DFT results

## zinc telluride(110) surface in F-43m, 10.9 Å thin film
DFT-PBEsol results
ionization potential: 5.23 eV
expt.: ionisation energy = 5.76 eV ((110) face)

## rubidium hexafluorostannate(IV) in P-3m1, (10-10) slab, 5.4 Å thin film
DFT-PBE results
ionization potential: 7.12 eV

## tungsten molybdenum oxide (WMoO6) in Pm, 2D form, layer number N = 1
optB88-vdW results
remark: doubtful
ionization potential: 8.79 eV

## Li3PS2Se2(100) surface in P-421m, 15.4 Å thin film
HSE06@PBE results
ionization potential: 6.56 eV

## zinc-blende indium(III) phosphide(110) surface, 8.3 Å thin film
DFT-PBE results
ionization potential: 5.24 eV
expt.: ionisation energy = 5.69 eV (zincblende, (110) face, 300 K, photoemission)

## monoclinic gallia(100) surface, 5.9 Å thin film
HSE06@PBE results
ionization potential: 8.34 eV

## rutile-type zirconium oxide(001) surface, 8.1 Å thin film
DFT-PBEsol results
ionization potential: 5.19 eV

## Bi3SbS6, 2D form
DFT (LDA) results
remark: doubtful
ionization potential: 6.23 eV

## In3P2As(010) surface in Imm2, 18.9 Å thin film
HSE06@PBE results
ionization potential: 5.38 eV

## Pb5S3Se2(11-20) surface in R-3m, 8.5 Å thin film
DFT-PBE results
ionization potential: 4.62 eV

## gallium(II) telluride, 2D form
DFT-r2SCAN results
ionization potential: 5.18 eV

## Al2PAs in P3m1, (11-20) surface, 5.9 Å film
DFT-PBE results
ionization potential: 5.56 eV

## α-quartz germanium oxide(0001) surface in P3221, 9.6 Å thin film
rev-vdW-DF2 results
ionization potential: 8.34 eV

## calcium magnesium telluride (CaMgTe2) in P3m1, (11-20) slab, 4.7 Å thin film
DFT-PBEsol results
ionization potential: 5.52 eV

## 6H-CdI2 in P-3m1, sheet, 1 layer
HSE06+D3(BJ) results
ionization potential: 6.96 eV

## Mg4I5Br3 in Cm, sheet, 2 layers
PBE+D3(BJ) results
ionization potential: 6.38 eV

## 2H-aluminium nitride(10-10) surface, 8.1 Å thin film
PBE+D3 results
ionization potential: 5.61 eV
expt.: AlN (P63mc): ionisation energy = 9.5 eV (air-exposed epitaxial film, unchanged after sputter and anneal, synchrotron ARUPS)

## carbon(111) surface in Fd-3m, slab thickness 10.3 Å, H-passivated
DFT-PBEsol results
ionization potential: 3.59 eV

## scandium indium nitride (ScInN2) in P3m1, (11-20) slab, 8.9 Å thin film
DFT-PBE results
ionization potential: 4.59 eV

## rock-salt calcium monotelluride(110) surface in Fm-3m, 6.7 Å thin film
DFT (LDA) results
ionization potential: 3.76 eV

## 2H-LiNbS2(10-10) surface, 11.5 Å thin film
DFT-PBE results
ionization potential: 4.50 eV

## cuprite dicopper oxide(111) surface, 7.3 Å thin film
PBEsol+U results
ionization potential: 5.20 eV
expt.: ionisation energy = 5.78 eV ((111) face, 90 K, 6 eV laser photoemission)

## Zn2PI in R3m, 2D form, N = 3 layers
HSE06+D3(BJ) results
remark: doubtful
ionization potential: 4.46 eV

## WMoS2Se2 in Pm, 2D form, N = 2 layers
r2SCAN+D3(BJ) results
ionization potential: 5.37 eV